Computed values

- SiSn (space group #187), -0.8% (0001) biaxial strain: GFN1-xTB (tight binding) volume 27 Å³/atom
- zinc selenide ZnSe: r2SCAN meta-GGA volume 23 Å³/atom [lab value: volume = 22.76 Å³/atom (diffraction)]
- AuAg2Sn (space group P-3m1): PBEsol+D3(BJ) volume 18 Å³/atom
- TiGeO4 (space group #65): rigid-ion Morse (force field) volume 10 Å³/atom
- LiAg intermetallic (space group #129), superlattice with 2/2 periodicity: MACE-MPA-0 (machine-learned potential) volume 17 Å³/atom [lab value: LiAg (Pm-3m): volume = 15.90 Å³/atom (diffraction)]
- titanium niobium nitride TiNb2N3 (space group #187): DFT (PBEsol) volume 10 Å³/atom
- CsCl-type AuMg: MACE-MPA-0 (machine-learned potential) volume 18 Å³/atom [lab value: volume = 17.48 Å³/atom (diffraction)]
- Si2GeSn (space group P-4m2), +2% biaxial strain in the (001) plane: r2SCAN meta-GGA volume 25 Å³/atom
- vacancy-ordered double perovskite TiCs2Cl6: DFT (PBEsol) volume 29 Å³/atom [lab value: volume = 29.64 Å³/atom (diffraction)]
- rock-salt RbF, at 3 GPa: PET-OMAD-S (machine-learned potential) volume 20 Å³/atom [lab value: RbF (Fm-3m) at ambient pressure: volume = 22.43 Å³/atom (diffraction)]
- zinc-blende GaP (space group F-43m), +0.75% biaxial strain in the (001) plane: MACE-MPA-0 (machine-learned potential) volume 21 Å³/atom [lab value: unstrained GaP (F-43m): volume = 20.24 Å³/atom (diffraction)]
- niobium molybdenum boride Nb2MoB6 (space group #166): PET-OMAD-S (machine-learned potential) volume 9 Å³/atom
- Be (space group #194): PET-OMAD-S (machine-learned potential) volume 8 Å³/atom [lab value: volume = 8.11 Å³/atom (diffraction)]
- AlB5N6 (space group #157): DFT (PBEsol) volume 7 Å³/atom
- hexagonal close-packed Re, -1.2% (0001) biaxial strain: DFT (PBE) volume 15 Å³/atom [lab value: unstrained Re (P63/mmc): volume = 14.71 Å³/atom (diffraction)]
- rhombohedral TiBaO3: rigid-ion Morse (force field) (remark: doubtful) volume 13 Å³/atom [lab value: volume = 12.83 Å³/atom (diffraction)]